Crystal, Space group, System, Theory, Remark, Cell volume per atom [Å^3/atom], lab value
IrCo5Ni, Cmcm, -, DFT-PBEsol, -, 11, -
FeCoMn, Pnma, +1% [010] uniaxial strain, HSE12s, -, 10, -
ZrPtS4, C2/m, -, rVV10, -, 22, -
Pb2CdSnTe4, I4/mmm, -, DFT-PBEsol, -, 31, -
Sr2Mg2ZnGa3Si4, Cm, -, DFT (r2SCAN), -, 20, -
CsPbI2Br, Pmmm, -, optB88-vdW, -, 47, "CsPbI2Br (P21/m): volume = 48.16 Å³/atom (295 K, diffraction)"
C4H16B5NO11, P1, biaxially strained by +0.75% in the (001) plane, rVV10, doubtful: the cell isn't fully relaxed, 9, "unstrained C4H16B5NO11 (P1): volume = 9.50 Å³/atom (120 K, diffraction)"
Hg3PbTe4, P-43m, -, WC, -, 37, -
CO2, P42/mnm, -, r2SCAN+D3(BJ), -, 14, "CO2 (Pa-3): volume = 14.82 Å³/atom (150 K, diffraction)"
BaNiCu2, R-3m, -, PET-OMat-S (machine-learned potential), -, 21, -
SnCdZn5O7, R3m, -, MACE-MPA-0 (machine-learned potential), -, 14, -
MnNi6Ga, P4/mmm, -2.4% [001] uniaxial strain, LAK, doubtful, 12, -
ordered In0.75Ga0.25S, Cm, biaxially strained by +1% in the (100) plane, r2SCAN+D3(BJ), -, 25, -
Sc2FeGa4Sn2, I4/mmm, -, DFT (LDA), -, 18, -
TiCoSi, P-62m, -, DFT (r2SCAN), -, 13, -
ordered Mg0.5Zn0.5S0.875Se0.125, P3m1, biaxially strained by +1.5% in the (10-10) plane, hybrid DFT (HSE06), -, 22, -